Computed values

Within r2SCAN+rVV10, MgSe₂ (space group No. 58) is found to have a net magnetization of 0.0 μB per atom.
Ta₅RuB₄ (space group No. 25) was studied in PBE, where its mass density equals 14.16 g/cm3, its signed distance to the hull of all other phases (positive above) equals 20 meV per atom, its cohesive energy E_c equals 7.94 eV per atom and its D(E_F) equals 0.42 per eV per atom.
Within PBE, Ti3Sb (space group I4/mcm) is found to have a mass density of 6.00 g/cm3, a signed distance to the hull of all other phases (positive above) of 54 meV per atom, a cohesive energy E_c of 4.96 eV per atom and a D(E_F) of 1.17 per eV per atom.
LaCoNi₃B₄ (space group No. 2) was studied in PBE, where its mass density equals 6.99 g/cm3, its signed distance to the hull of all other phases (positive above) equals 64 meV per atom, its cohesive energy E_c equals 5.79 eV per atom and its D(E_F) equals 0.44 per eV per atom.
GeS (space group R3m) was studied in r2SCAN+rVV10, where its net magnetization equals 0.0 μB per atom.
Within GW (G₀W₀@r2SCAN), CsNbS₃ (space group No. 36) is found to have a computed energy band gap of 1.5 eV.
Within r2SCAN, Pd₅TlAl₂ (space group No. 123) is found to have an enthalpy of formation of -0.7 eV per atom.
Within r2SCAN+rVV10, Cu₃PtTe₂I₃ (space group No. 156) is found to have a mean atomic volume of 27 Å3/atom.
Ga₆Al₂S₉ (space group No. 156) was studied in HSE06, where its computed direct gap E_g^dir equals 2.32 eV.
Within r2SCAN, USiO₅ (space group No. 85) is found to have a computed energy band gap of 2.0 eV.
Co₂(AsO₄)Cl (space group No. 11) was studied in PBE, where its computed energy band gap equals 0.6 eV.
Na₃ICl₂ (space group No. 63) was studied in PBE, where its enthalpy of formation equals -1.6 eV per atom.
Within PBEsol+DMFT at 600 K, MnTcBr₆ (space group No. 149) (double counting: following, kelvin: 600) is found to have a magnetic-ion contribution to the states at the poorer edge of that gap of 26 %.
Within r2SCAN, KCrBr₃ (space group No. 14) is found to have a mean atomic volume of 29 Å3/atom.
Within HSE06, K₃SeS₂ (space group No. 71) is found to have a computed direct gap E_g^dir of 2.40 eV.
In experiments on NaAgF4 (I4/mcm), the density is 4.23 g/cm³ (KBrF4 type, powder, X-ray density). NaAgF₄ (space group No. 140) was studied in r2SCAN+rVV10, where its mass density equals 4.46 g/cm3, its signed distance to the hull of all other phases (positive above) equals -97 meV per atom and its cohesive energy E_c equals 3.22 eV per atom.
KOCN (space group No. 46) was studied in PBE, where its net magnetization equals 0.0 μB per atom.
Within r2SCAN, BaNi₅As₃ (space group No. 63) is found to have a mean atomic volume of 15 Å3/atom.
NaRhAs (space group No. 129) was studied in r2SCAN, where its enthalpy of formation equals -0.6 eV per atom.
In experiments on Rb2NaMnF6 (I4/mmm), the Curie-Weiss temperature is -8 K (powder, magnetic susceptibility). Rb₂NaMnF₆ (space group No. 139) was studied in r2SCAN+U fit to orders, where its width of the magnon spectrum from mapping the energies of magnetic orders onto a spin model equals 1 meV, its Curie–Weiss temperature Θ_CW from exchange parameters fitted to magnetic orderings equals 1 K and its spin stiffness D (fit to magnetic orderings) equals 1 meV Å².
Within r2SCAN+U, NiMnO₂ (space group No. 166) is found to have a mass density of 6.06 g/cm3 and a signed distance to the hull of all other phases (positive above) of 7 meV per atom.
NaAgBi₂Te₄ (space group No. 10) was studied in r2SCAN+rVV10, where its net magnetization equals 0.0 μB per atom.
Within r2SCAN, KRu₂Ge₂ (space group No. 139) is found to have a mean atomic volume of 20 Å3/atom.
Within r2SCAN, CrMo₂Cl₉ (space group No. 1) is found to have a site magnetic moment (max.) of 2.77 Bohr magnetons, a saturation magnetisation μ_0M_s of 0.00 T and an energy gain of the FM state over the most stable alternative spin configuration of -82 meV per magnetic atom.
ZrCoGeO (space group No. 129) was studied in r2SCAN, where its mass density equals 7.43 g/cm3, its signed distance to the hull of all other phases (positive above) equals 204 meV per atom, its cohesive energy E_c equals 5.77 eV per atom and its D(E_F) equals 0.38 per eV per atom.
AgCuF4 (space group P21/c) was studied in r2SCANh, where its enthalpy of formation equals -1.6 eV per atom.
In the lab, LaB3O6 (C2/c) shows a density of 4.2 g/cm³ (single crystal, X-ray density, X-ray diffraction). LaB3O6 (space group R3) was studied in r2SCAN, where its mass density equals 5.08 g/cm3, its signed distance to the hull of all other phases (positive above) equals 25 meV per atom and its cohesive energy E_c equals 6.91 eV per atom.
Cd₃Sb₂ (space group No. 11) was studied in r2SCAN+rVV10, where its mean atomic volume equals 30 Å3/atom.
In experiments on LiCrS2 (P-3m1), the volume is 15.57 Å³/atom (diffraction). Within r2SCAN+rVV10, LiCrS₂ (space group No. 164) is found to have a mean atomic volume of 15 Å3/atom.
Experiment gives Cs2CdI4 (P21/m) a volume of 48.66 Å³/atom (295 K, diffraction). Cs₂CdI₄ (space group No. 125) was studied in r2SCAN+rVV10, where its mean atomic volume equals 46 Å3/atom.
Within PBE, MgCr2O4 (space group Fd-3m) is found to have a modulus of rigidity (G) of 62.5 GPa and a Young modulus of 167 GPa.
Within r2SCAN, Ba₂PdF₆ (space group No. 64) is found to have a mass density of 5.54 g/cm3, a signed distance to the hull of all other phases (positive above) of 13 meV per atom and a cohesive energy E_c of 4.76 eV per atom.